DFT results

Compound; Space group; Case; experiment; Theory; Remark; Computed E_g [eV]
tetragonal TlInSSe; P4/mmm; -; -; PW91; -; 0.00
wurtzite AlN; P63mc; -; band gap 5.9 eV; HSE06; -; 5.40
cubic SrZrO3; -; -; -; GW (G0W0 from PBE); -; 4.88
rhombohedral Ni3SeO6; R3; -; -; HSE06; not the ground state; 1.70
trigonal Pb3ZnS2Se2; P3m1; -; -; HSE06; -; 1.36
orthorhombic La2YAl3O9; Cmmm; -; -; PBE; -; 3.24
wurtzite GaN; P63mc; -; band gap 3.4 eV (wurtzite, optical); HSE03; -; 3.01
monoclinic ordered PdTe0.5Se0.5S; Pc; -; -; LDA; -; 0.25
Mg6CdZnO8; P4/mmm; +0.75% biaxial strain in the (001) plane; -; HSE06@PBE; -; 2.85
rhombohedral PbSiP2; R3m; biaxial ε_∥ = -0.8%, (0001) plane; -; optB88-vdW; -; 0.26
orthorhombic Co2Si; -; -; band gap 0 eV (metallic, no gap); r2SCAN; -; 0.00
RuO2; I41/amd; -; RuO2 (P42/mnm): band gap 0 eV (a metal, no gap); PBEsol; -; 0.00
tetragonal LaC2; I4/mmm; at 4 GPa; LaC2 (tI6 (CaC2 type), I4/mmm) at ambient pressure: band gap 0 eV (a metal, no gap); revPBE+D3(BJ); -; 0.00
trigonal Y2Ge2O5; P-3m1; -; -; HSE06@PBE; -; 1.43
monoclinic NaMgHBr2; P2/m; in the unit cell of NaMgHCl2; -; HSE06@PBE; -; 5.00
trigonal Sc2InN3; P-3m1; +2% biaxial strain parallel to (10-10), zero out-of-plane strain; -; HSEsol; -; 1.72
tetragonal Sr3ZrHf2O9; P4/mmm; +3% biaxial strain parallel to (001), zero out-of-plane strain; -; optB88-vdW; -; 3.25
monoclinic MnSbS2Br; C2/m; NM calculation; -; PBEsol; -; 0.00
Ba2TiSnO6; Fm-3m; -; -; RPBE; -; 2.22
BiSb; F-43m; -; -; RPBE; -; 0.00
trirutile MgTa2O6; -; +1.2% [001] uniaxial strain; MgTa2O6 (P42/mnm): optical gap 4.28 eV (at an unstated temperature, from the absorption edge in transmission, on a single crystal); HSE06@PBE; -; 4.80
trigonal Mg2ZnO3; P-3m1; +0.8% [0001] uniaxial strain; -; GW (G0W0 from PBE); -; 5.15
rhombohedral InGaNAs; R3m; 8 GPa; -; PBE; -; 0.00
tetragonal PbTiO3; P4/mbm; -; -; revPBE; -; 1.66
YPtGa3; I-4m2; -; -; WC; -; 0.00
rhombohedral NaNbN2; R-3m; +2% [1-100] uniaxial strain; -; PBE0@PBE; -; 2.69
trigonal Cd2ZnTe3; P3m1; -; -; HSE06@PBE; -; 1.49
TiO2-II; -; biaxial ε_∥ = -1%, (001) plane; TiO2 (Pbcn): band gap 3.18 eV (powder, nanostructure, valence-loss EELS and UV-VIS diffuse reflectance); HSEsol; -; 4.04
orthorhombic perovskite BaTiO3; -; biaxial ε_∥ = -2.4%, (001) plane; BaTiO3 (P4mm): band gap 3.1 eV (undoped, approximate); GW (G0W0 from PBE); doubtful: the step to a band edge, which was taken from another method's bands, may not hold here; 3.67
trigonal PtNiSi; P3m1; -; PtNiSi (P-62m): band gap 0 eV (metallic, no gap); PBE; -; 0.00
1T-MoTe2; -; -; MoTe2 (2H, P63/mmc): band gap 1.0 eV (indirect, bulk); HSE03; -; 0.00
orthorhombic ordered Mg0.75Cd0.125Zn0.125Se; Cmmm; biaxial ε_∥ = +1%, (100) plane; -; HSE06@PBE; -; 1.00